{"compound": "delafossite CuGaO2", "system": "external pressure of 2.5 GPa", "experimental value": "CuGaO2 (R-3m) at ambient pressure: band gap = 2.55 eV (powder, optical absorption)", "method": "PBEsol", "calculated band-gap energy [eV]": 1.00}
{"compound": "CuAu-type NbIr", "system": "(110) in-plane biaxial strain of -0.8%", "experimental value": "unstrained NbIr (P4/mmm): volume = 15.66 Å³/atom (diffraction)", "method": "PBEsol", "atomic volume [Å³/atom]": 15.5}
{"compound": "Sr2NiAl", "space_group": "R3m", "method": "PBEsol", "remark": "without LO-TO splitting", "maximum zone-center phonon frequency (no LO-TO splitting) [1/cm]": 293}
{"compound": "Be2ZnCdTe4", "space_group": "Pc", "method": "SCAN", "remark": "doubtful: it includes the strain energy of another functional's geometry", "formation enthalpy [eV atom⁻¹]": -0.44}
{"compound": "Ga2Al2PN3", "space_group": "P3m1", "method": "PET-MAD-S 1.6 (machine-learned potential)", "remark": "without LO-TO splitting", "maximum zone-center phonon frequency (no LO-TO splitting) [1/cm]": 747}
{"compound": "Ge7C", "space_group": "Pmm2", "method": "r²SCAN", "atomic volume [Å³/atom]": 19.7}
{"compound": "AlP", "space_group": "P42/mnm", "system": "-1.5% biaxial strain in the (100) plane", "experimental value": "unstrained AlP (F-43m): smallest direct gap = 3.62 eV", "method": "PBEsol+D3(BJ)", "calculated minimum direct band gap [eV]": 1.959}
{"compound": "TaW4", "space_group": "R-3m", "method": "PBEsol", "calculated band-gap energy [eV]": 0.00}
{"compound": "cinnabar (HgS)", "space_group": "P3221", "experimental value": "density = 8.09 g/cm³ (cinnabar), a = 4.149, c = 9.495 Å (α, cinnabar)", "method": "r2SCAN+D3(BJ)", "remark": "doubtful", "ρ [g/cm³]": 7.998, "lattice constant a [Å]": 4.185}
{"compound": "Ti2Mo2Rh", "space_group": "I4/mmm", "method": "r²SCAN", "electronic DOS in a window of about ±0.2 eV centered on the Fermi energy [states/eV per atom]": 0.417, "Drude ħω_p (rms average over x, y and z) [eV]": 3.836, "ħω_p,ab [eV]": 4.404, "mean ρ_0 × λ over crystal directions [10⁻¹⁶ Ω m²]": 18.11, "in-plane ρ_0 × λ (⊥ c) [10⁻¹⁶ Ω m²]": 13.45}
{"compound": "Ga6ScAlO12", "space_group": "R-3", "method": "LDA", "conduction-band effective mass [mₑ]": 0.28}
{"compound": "SrHg2In2", "space_group": "I4/mmm", "method": "r²SCAN", "remark": "without LO-TO splitting", "maximum zone-center phonon frequency (no LO-TO splitting) [1/cm]": 125}
{"compound": "Al6Pb5", "space_group": "R-3c", "method": "PBEsol", "C44 [GPa]": 15.23, "Poisson's ratio (Hill)": 0.327, "polycrystalline longitudinal elastic wave velocity v_l [km/s]": 3.053, "transverse sound velocity v_t of the polycrystalline aggregate [km/s]": 1.547, "Θ_D (elastic) [K]": 173.2}
{"compound": "KRhSe2", "space_group": "P-3m1", "method": "PET-OMat-S (machine-learned potential)", "C44 [GPa]": 24.14, "Poisson's ratio (Hill)": 0.267, "polycrystalline longitudinal elastic wave velocity v_l [km/s]": 4.135, "transverse sound velocity v_t of the polycrystalline aggregate [km/s]": 2.333, "Θ_D (elastic) [K]": 269.0}
{"compound": "Fe4Ga3", "space_group": "I4/mmm", "method": "PBEsol", "electronic DOS in a window of about ±0.2 eV centered on the Fermi energy [states/eV per atom]": 0.516, "spin polarization near the Fermi level [%]": -8.09, "G_H [GPa]": 60.37, "Young's modulus E in the Hill approximation [GPa]": 160.0, "C11 [GPa]": 190.5, "C12 [GPa]": 139.9}
{"compound": "chalcopyrite CuGaTe2", "system": "uniaxial strain ∥ [100]: +3%, transverse dimensions constant", "method": "r²SCAN", "lowest ω_opt(Γ) (< 0 if imaginary) [1/cm]": 60.94}
{"compound": "CoTlSi", "space_group": "P21/m", "method": "mBEEF", "electronic DOS in a window of about ±0.2 eV centered on the Fermi energy [states/eV per atom]": 0.555}
{"compound": "MgHgZn2Te4", "space_group": "P-4m2", "system": "keeping the CdHgZn2Te4 lattice", "method": "DD-r2SCANH", "calculated band-gap energy [eV]": 1.81}
{"compound": "BaCdOPo", "space_group": "P63mc", "method": "r2SCAN+D3(BJ)-ATM", "calculated band-gap energy [eV]": 1.22}
{"compound": "SrPbBrCl3", "space_group": "Pmm2", "method": "r2SCAN+rVV10", "remark": "doubtful", "harmonic mean of the directional hole effective masses [mₑ]": 1.419}
{"compound": "Mg2SrWO6", "space_group": "C2/m", "method": "TASK", "remark": "doubtful", "harmonic mean of the directional hole effective masses [mₑ]": 2.312}
{"compound": "Ga4AlAs2Sb3", "space_group": "Cm", "method": "PBEsol", "formation enthalpy [eV atom⁻¹]": -0.19}
{"compound": "CuV2O6", "space_group": "P-1", "method": "PBEsol", "lowest ω_opt(Γ) (< 0 if imaginary) [1/cm]": 99.45}
{"compound": "InAlSe2", "space_group": "I4/mcm", "method": "SCAN+rVV10", "atomic volume [Å³/atom]": 25.3}